CuFe4S4 (space group Pmm2) | r2SCAN+rVV10 | formation energy -0.4 eV/atom
Na₄TlCl₅ (space group Cmcm, No. 63) | r2SCAN+rVV10 | calculated band gap 2.5 eV
Cs₃Fe₄(PO₄)₄ (space group P1, No. 1) | r2SCAN meta-GGA | volume 17 Å³/atom
V5InC4 (space group R-3m) | r2SCAN meta-GGA | formation energy -0.5 eV/atom
CdAlCl4 (space group P-3) | G₀W₀@r2SCAN | calculated excess of the least direct gap over the band gap by G0W0, before the exciton 0.29 eV
Bi2CuO4 (space group C2/c) | r2SCAN meta-GGA | formation energy -1.1 eV/atom
Li3Al2H8(BH4) (space group Cmc21) | r2SCAN meta-GGA | volume 13 Å³/atom
CoBO₃ (space group P2₁/c, No. 14) | r2SCAN meta-GGA | shear modulus 173 GPa | Young's modulus 427 GPa
potassium hexachlorotungstate(IV) (space group I4/mmm, No. 139) | r2SCAN+rVV10 | largest atomic moment 1.16 μB | magnetisation 0.00 T | lead of parallel spins over the best other order -5 meV per magnetic atom
KLiIr₂Te₄ (space group P3̄m1, No. 164) | r2SCAN meta-GGA | volume 25 Å³/atom
yavapaiite-type BaSn(PO₄)₂ | DFT (PBE) | volume 15 Å³/atom; vs lab value: volume = 14.13 Å³/atom (293 K, diffraction)
MnZnGe (space group Pnma, No. 62) | r2SCAN meta-GGA | net magnetic moment 0.0 μB/atom